Computed values

| Crystal | Symmetry | Case | observed | Functional | Remark | Result |
|---|---|---|---|---|---|---|
| rhombohedral Li₂AgBiBr₆ | R3, no. 146 | (0001)-plane biaxial strain: +3%, cell clamped out of plane | - | DFT-PBEsol | - | strain energy 7.951 meV per atom; average in-plane normal stress (+ tensile, − compressive) 1.481 GPa |
| rhombohedral V₂ZnN | R-3m, no. 166 | - | - | PET-OMat-S (machine-learned potential) | without LO-TO splitting | highest-frequency Γ mode without LO–TO splitting 612 cm-1 |
| monoclinic HgZn₃SSe₃ | Cm, no. 8 | - | - | PET-OMat-S (machine-learned potential) | - | formation enthalpy -0.6 eV/atom |
| NaTlSeTe | I212121 | - | - | SevenNet-0 (machine-learned potential) | doubtful: it relaxed to a cell whose proportions differ from the given one's by over 8% | formation enthalpy -0.5 eV/atom |
| tetragonal Ni₅Ag | P4/mmm, no. 123 | - | - | EAM (force field) | - | average volume per atom 12 A^3/atom |
| tetragonal MgGeP₂ | P-4m2, no. 115 | [100] axis strained uniaxially by -1.5% | unstrained MgGeP2 (sphalerite, F-43m): band gap 2.0 eV | DFT-HSE06 | - | calculated direct band gap 1.070 eV; strain energy 1.947 meV per atom; uniaxial tensile stress (negative in compression) -1.853 GPa |
| AgGaTe2 | I-42d | - | - | optB88-vdW | doubtful: the pseudopotential, basis or grid may have caused an error; without LO-TO splitting | highest-frequency Γ mode without LO–TO splitting 228 cm-1 |
| rhombohedral AuIrS₂ | R-3m, no. 166 | - | - | PET-OMAD-S+D3(BJ) (machine-learned potential) | - | elastic stiffness coefficient c44 40.65 GPa; isotropic Poisson ratio (VRH) 0.321; longitudinal acoustic velocity (polycrystalline average) 4.296 km/s; aggregate shear-wave velocity VS 2.205 km/s; Debye temperature from elastic wave velocities 279.3 K |
| rhombohedral RbBrF₂ | R-3m, no. 166 | - | - | HISS | - | minimum optical phonon frequency ω_min at the Γ point (imaginary modes negative) 69.87 cm-1 |
| NiPt | Pm-3m | - | - | EAM (force field) | without LO-TO splitting | highest-frequency Γ mode without LO–TO splitting 219 cm-1 |
| orthorhombic Li₂HgSiSe₂Te₂ | Fmm2, no. 42 | - | - | DFT-r2SCAN | - | average volume per atom 27 A^3/atom |
| tetragonal Cs₂BaPtO₄ | I-4m2, no. 119 | - | - | HSE03 | doubtful | calculated band gap Eg 0.3 eV |
| orthorhombic CdAsP | I2₁2₁2₁, no. 24 | - | - | PET-MAD-S 1.6 (machine-learned potential) | - | average volume per atom 24 A^3/atom |
| rhombohedral CdSe | R3m, no. 160 | ε = -3% along [1-100], all other strain components zero | - | Stillinger-Weber (force field) | without LO-TO splitting | highest-frequency Γ mode without LO–TO splitting 267 cm-1 |
| rhombohedral Li₇TaO₆ | R3, no. 146 | (0001)-plane biaxial strain: +2.4%, cell clamped out of plane | - | DFT-r2SCAN | - | static dielectric constant 14 |
| tetragonal Ta₄TiW₅ | P4/mmm, no. 123 | - | - | DFT-PBEsol | - | minimum optical phonon frequency ω_min at the Γ point (imaginary modes negative) 39.53 cm-1 |
| orthorhombic Au₆LiAg | Cmmm, no. 65 | - | - | PBEsol+D3(BJ) | - | DOS near EF (about ±0.2 eV) 0.285 states/eV per atom |
| tetragonal SrAl₂Se₄ | I422, no. 97 | - | - | PET-OMat-S+D3(BJ) (machine-learned potential) | - | bulk modulus K 35 GPa |
| Si3GeC6 | Cm | - | - | DFT-r2SCAN | - | reciprocal of the direction-averaged inverse hole effective mass 0.366 m_e; highest Γ-point phonon frequency of the simulation cell 967.4 cm-1 |
| Pt4S7Te | R3m | - | - | PET-MAD-S 1.6 (machine-learned potential) | - | formation enthalpy -0.5 eV/atom |
| monoclinic Ti₂W | C2/m, no. 12 | - | - | SevenNet-l3i5 (machine-learned potential) | without LO-TO splitting | highest-frequency Γ mode without LO–TO splitting 213 cm-1 |
| Pt5AuIn2 | I4/mmm | - | - | OFR2 | doubtful: it includes the strain energy of another functional's geometry | formation enthalpy -0.4 eV/atom |
| tetragonal SrCaO₂ | P4/mmm, no. 123 | - | - | PET-OMat-S (machine-learned potential) | - | minimum optical phonon frequency ω_min at the Γ point (imaginary modes negative) 125.9 cm-1 |
| tetragonal NaInTe₂ | I-42d, no. 122 | - | - | DFT-PBEsol | - | elastic stiffness coefficient c13 19.03 GPa; elastic stiffness coefficient c33 17.30 GPa; elastic stiffness coefficient c44 8.66 GPa; isotropic Poisson ratio (VRH) 0.382; longitudinal acoustic velocity (polycrystalline average) 2.468 km/s; aggregate shear-wave velocity VS 1.079 km/s |
| TaPd | P4/mmm | - | - | DFT-PBEsol | - | average volume per atom 16 A^3/atom |
| hexagonal TlGaSSe | P6₃mc, no. 186 | biaxially strained by +1.2% in the (0001) plane | - | HSE06+D3(BJ) | - | calculated direct band gap 0.773 eV; strain energy 3.199 meV per atom; average in-plane normal stress (+ tensile, − compressive) 1.672 GPa |
| rhombohedral CaCu | R-3m, no. 166 | - | - | DFT-PBEsol | - | average volume per atom 26 A^3/atom |
| monoclinic TaW₂ReP₄ | C2, no. 5 | - | - | DFT-PBEsol | without LO-TO splitting | highest-frequency Γ mode without LO–TO splitting 434 cm-1 |
| tetragonal TiO₂ | I4/mmm, no. 139 | - | TiO2 (rutile, P42/mnm): formation enthalpy -944 kJ/mol (298 K) | DFT-PBEsol | - | formation enthalpy -3.0 eV/atom |
| monoclinic Cu₂ZnSnSeTe₃ | Cm, no. 8 | biaxially strained by +1% in the (001) plane | - | DFT-r2SCAN | without LO-TO splitting | highest-frequency Γ mode without LO–TO splitting 200 cm-1 |
| SrGa2 | P6/mmm | - | - | DFT-r2SCAN | - | ρ(300 K) 28 uOhm cm |
| tetragonal NaGa₄ | I4/mmm, no. 139 | - | a = 4.226, c = 11.263 Å | DFT-r2SCAN | doubtful: two programs disagree under PBEsol | c 11.14 Å |